Simulation summary

Calculations on ordered Mg$_{0.5}$Cd$_{0.5}$S (space group I$\bar{4}$2d) with SevenNet-l3i5+D3(BJ) (machine-learned potential) yield an elastic constant C$_{44}$ of 21.63 GPa.
Calculations on CaTiO$_2$Se (space group P4/mmm) with MACE-MPA-0 (machine-learned potential) yield an elastic constant C$_{44}$ of 25.79 GPa, a Poisson's ratio (Voigt–Reuss–Hill average) of 0.264, an isotropic aggregate V$_P$ of 6.520 km s⁻¹, a transverse elastic wave velocity in the polycrystal of 3.695 km s⁻¹ and a Debye characteristic temperature from elastic data of 485.9 K.
Calculations on Fe$_2$CoPt (space group P4mm) with MACE-MPA-0 (machine-learned potential) yield an elastic constant C$_{44}$ of 111.1 GPa, a Poisson's ratio (Voigt–Reuss–Hill average) of 0.326, an isotropic aggregate V$_P$ of 5.054 km s⁻¹, a transverse elastic wave velocity in the polycrystal of 2.570 km s⁻¹ and a Debye characteristic temperature from elastic data of 365.6 K.
With MACE-MPA-0 (machine-learned potential), we obtain for HfSiC$_2$ (space group P6$_3$mc) (remark: doubtful: it relaxed to a cell whose proportions differ from the given one's by over 8%) an elastic constant C$_{44}$ of 45.48 GPa.
With PET-OMat-S (machine-learned potential), we obtain for TiVMnNi (space group P4mm) an elastic constant C$_{44}$ of 55.56 GPa, a Poisson's ratio (Voigt–Reuss–Hill average) of 0.357, an isotropic aggregate V$_P$ of 6.055 km s⁻¹, a transverse elastic wave velocity in the polycrystal of 2.855 km s⁻¹ and a Debye characteristic temperature from elastic data of 410.1 K.
Calculations on Mg$_3$S$_2$Se (space group I$\bar{4}$m2) with PET-MAD-S 1.6 (machine-learned potential) yield an elastic constant C$_{44}$ of 28.94 GPa, a Poisson's ratio (Voigt–Reuss–Hill average) of 0.338, an isotropic aggregate V$_P$ of 5.661 km s⁻¹, a transverse elastic wave velocity in the polycrystal of 2.800 km s⁻¹ and a Debye characteristic temperature from elastic data of 325.0 K.
Calculations on TlIn2P3 (space group P3m1) with GGA-PBEsol (remark: doubtful) yield an elastic constant C$_{44}$ of 24.28 GPa, a Poisson's ratio (Voigt–Reuss–Hill average) of 0.311, an isotropic aggregate V$_P$ of 4.186 km s⁻¹, a transverse elastic wave velocity in the polycrystal of 2.192 km s⁻¹ and a Debye characteristic temperature from elastic data of 246.5 K.
Calculations on TaCo$_6$Ge$_6$ (space group P6/mmm) with SevenNet-0 (machine-learned potential) yield an elastic constant C$_{44}$ of 24.39 GPa, a Poisson's ratio (Voigt–Reuss–Hill average) of 0.393, an isotropic aggregate V$_P$ of 4.999 km s⁻¹, a transverse elastic wave velocity in the polycrystal of 2.095 km s⁻¹ and a Debye characteristic temperature from elastic data of 299.6 K.
With PET-OMAD-S (machine-learned potential), we obtain for ordered CdS$_{0.5}$Te$_{0.5}$ (space group P3m1) an elastic constant C$_{44}$ of 8.65 GPa, a Poisson's ratio (Voigt–Reuss–Hill average) of 0.384, an isotropic aggregate V$_P$ of 3.407 km s⁻¹, a transverse elastic wave velocity in the polycrystal of 1.480 km s⁻¹ and a Debye characteristic temperature from elastic data of 161.5 K.
Calculations on SnSiO4 (space group R-3m) with rigid-ion Morse (force field) yield an elastic constant C$_{44}$ of 17.21 GPa, a Poisson's ratio (Voigt–Reuss–Hill average) of 0.393, an isotropic aggregate V$_P$ of 7.020 km s⁻¹, a transverse elastic wave velocity in the polycrystal of 2.950 km s⁻¹ and a Debye characteristic temperature from elastic data of 351.7 K.
Calculations on CaCdAsCl (space group P$\bar{6}$m2) with GGA-PBEsol (remark: doubtful) yield an elastic constant C$_{44}$ of 9.57 GPa, a Poisson's ratio (Voigt–Reuss–Hill average) of 0.358, an isotropic aggregate V$_P$ of 3.908 km s⁻¹, a transverse elastic wave velocity in the polycrystal of 1.836 km s⁻¹ and a Debye characteristic temperature from elastic data of 202.8 K.
With PET-MAD-S 1.6 (machine-learned potential), we obtain for Hg$_6$STe$_5$ (space group P$\bar{4}$m2) an elastic constant C$_{44}$ of 19.83 GPa, a Poisson's ratio (Voigt–Reuss–Hill average) of 0.358, an isotropic aggregate V$_P$ of 2.740 km s⁻¹, a transverse elastic wave velocity in the polycrystal of 1.289 km s⁻¹ and a Debye characteristic temperature from elastic data of 133.6 K.
With GGA-PBEsol, we obtain for beta-tritin tetranitride an elastic constant C$_{44}$ of 33.38 GPa, a Poisson's ratio (Voigt–Reuss–Hill average) of 0.371, a calculated Vickers hardness (empirical relation) of 4.851 GPa, an isotropic aggregate V$_P$ of 5.150 km s⁻¹, a transverse elastic wave velocity in the polycrystal of 2.334 km s⁻¹ and a Debye characteristic temperature from elastic data of 307.2 K. Experiment gives Sn3N4 (Fd-3m) a nanoindentation hardness of 13 GPa (polycrystal, load 0.003 N, nanoindentation).
Calculations on La2MnCoSi2 (space group P-4m2) with SevenNet-0 (machine-learned potential) yield an elastic constant C$_{44}$ of 20.06 GPa.
Calculations on SrMgCuAs$_2$ (space group P3m1) with MACE-MPA-0 (machine-learned potential) yield an elastic constant C$_{44}$ of 28.55 GPa, a Poisson's ratio (Voigt–Reuss–Hill average) of 0.277, an isotropic aggregate V$_P$ of 4.249 km s⁻¹, a transverse elastic wave velocity in the polycrystal of 2.360 km s⁻¹ and a Debye characteristic temperature from elastic data of 273.4 K.
Calculations on rhombohedral Mg2AsBr (space group No. 160) with PET-OMat-S (machine-learned potential) yield an elastic constant C$_{44}$ of 6.23 GPa.